Simulation summary

r2SCAN+rVV10 gives TmAgTe2 (P-421m) a formation energy of -1.1 eV per atom. r2SCAN+U, at the ground state's structure gives tetragonal Al1 Ca2 Cl1 O3 (P4/nmm, #129) an estimated depth of Ce³⁺'s 5d level below the conduction band of 0.81 eV. r2SCAN meta-GGA gives monoclinic Ca7 Mg1 O16 V8 (C2/m, #12) a net magnetic moment of 0.0 μB per atom. r2SCAN meta-GGA predicts that tetragonal Hf3 O8 Zr1 (I$\bar{4}$2m, #121) has a volume of 11 Å³ per atom. r2SCAN+rVV10 predicts that Ag8Cd4HfSi3Te8Se8 (C2) has a density of 5.90 g/cm³, an energy above competing phases of 102 meV/atom and a cohesive energy of 3.26 eV/atom. r2SCAN meta-GGA gives a (101)-oriented tetragonal As4 Mg1 Si2 Zn1 surface (I$\bar{4}$, #82) a surface energy of 0.8 J/m². r2SCAN+rVV10 predicts that InSbS3 (Cmc21) has a volume of 24 Å³ per atom. r2SCAN, for its lowest face predicts that hexagonal tantalum heminitride (P$\bar{3}$1m, #162) has a surface energy of 2.44 J/m² and a work function of 4.18 eV. r2SCAN meta-GGA predicts that a (211)-oriented tetragonal As2 S1 Sr4 surface (I$\bar{4}$2d, #122) has a surface energy of 0.7 J/m². HSE06+D3 predicts that TlHgCl3 (Pnma) has a formation energy of -1.0 eV per atom. r2SCAN meta-GGA gives hexagonal Ge1 Hf1 Mn1 (P$\bar{6}$2m, #189) a density of 10.23 g/cm³, an energy above competing phases of -129 meV/atom, a cohesive energy of 5.12 eV/atom and a states at Fermi level of 0.39 per eV per atom. r2SCAN meta-GGA predicts that triclinic Bi4 O11 Ta2 (P$\bar{1}$, #2) has a formation energy of -2.1 eV per atom. r2SCAN meta-GGA gives cubic Cr1 Ir3 (Pm$\bar{3}$m, #221) a shear modulus of 220 GPa and a Young's modulus of 534 GPa. DFT (PBEsol) gives a (10$\bar{1}$4)-oriented rhombohedral Hf1 Ni6 Si4 surface (R$\bar{3}$m, #166) (no spin) a surface energy of 2.2 J/m². r2SCAN+rVV10 predicts that Cs3TiTe3 (C2/m) has a formation energy of -1.2 eV per atom. r2SCAN meta-GGA gives Aurivillius-phase barium bismuth tantalate (I4/mmm, #139) a density of 9.18 g/cm³, an energy above competing phases of 17 meV/atom and a cohesive energy of 5.99 eV/atom. r2SCAN+rVV10 gives orthorhombic Ag1 Gd2 Si3 (Fddd, #70) a volume of 20 Å³ per atom. HSE06 hybrid DFT gives triclinic Ag1 Ge2 O48 Si21 (P1, #1) a theoretical band gap of 2.1 eV. r2SCAN+rVV10 predicts that Cd4SeS3 (Pmn21) has a hole mass in the heaviest direction of 1.49 mₑ, a holes' distance to the next band at their edge of 0.01 eV, a holes' least distance to the next band, among the states near their edge of 0.00 eV and a distance from the holes' edge to the other spin's of 0.00 eV. r2SCAN meta-GGA gives orthorhombic Pd2 Te1 (Pnma, #62) a net magnetic moment of 0.0 μB per atom. r2SCAN+rVV10 gives hexagonal B4 Sm1 Ta1 (P6/mmm, #191) a density of 9.78 g/cm³, an energy above competing phases of -19 meV/atom and a states at Fermi level of 0.12 per eV per atom. r2SCAN meta-GGA gives tetragonal Ge3 Si1 (P$\bar{4}$m2, #115) an elongation of the equilibrium shape of 1.08, a flatness of the equilibrium shape of 1, a mean surface energy of the equilibrium shape of 1.23 J/m², a formation energy of a 5 nm particle of 0.219 eV per atom and a sphericity of the equilibrium shape of 0.96. r2SCAN+rVV10 gives orthorhombic Cs$_{2}$ZnBr$_{4}$ (caesium tetrabromozincate) (Pnma, #62) a volume of 37 Å³ per atom. As measured, it has a volume of 38.24 Å³/atom (diffraction). r2SCAN meta-GGA predicts that A15 W$_{3}$Si has a shear modulus of 153 GPa and a Young's modulus of 392 GPa. HSE06 hybrid DFT predicts that beta-distrontium silicate has a theoretical least direct gap of 6.37 eV and a theoretical band gap with spin-orbit coupling of 6.34 eV. r2SCAN, for its lowest face predicts that Cr23C6-type Fe23B6 (Fm-3m) has a surface energy of 2.40 J/m² and a work function of 4.08 eV. HSEsol gives tetragonal Cd1 Mg3 Te16 Zn12 (I$\bar{4}$m2, #119) a formation energy of -0.7 eV per atom. r2SCAN meta-GGA predicts that delta-AuSn (P6$_{3}$/mmc, #194) has a formation energy of -0.1 eV per atom. In experiments on it, the formation enthalpy is -30.5 kJ/mol (hexagonal, 298 K). r2SCAN meta-GGA gives S at an interstitial site (S$_{i}$) in orthorhombic Hf1 N4 Sc3 (Cmmm, #65) a binding energy of one added S atom of -6.36 eV, a volume that one added S atom takes up of 20.9 Å³ and a change of the cell's net moment with one S atom added of 0.00 μB. r2SCAN meta-GGA predicts that tetragonal Fe4 Zn5 (I4/mmm, #139) has a largest atomic moment of 2.80 μB, a magnetisation of 1.07 T, a size of the spin polarisation at Fermi level of 30 % and a lead of parallel spins over the best other order of 15 meV per magnetic atom. r2SCAN meta-GGA gives trigonal Ba$_{3}$ZnNb$_{2}$O$_{9}$ (barium zinc niobium oxide) (P$\bar{3}$m1, #164) an energy of the cheapest swap of two unlike atoms of 1.20 eV. r2SCAN meta-GGA gives monoclinic Al2 Ca4 O11 Si2 (C2, #5) an electronic permittivity by r2SCAN of 3.21.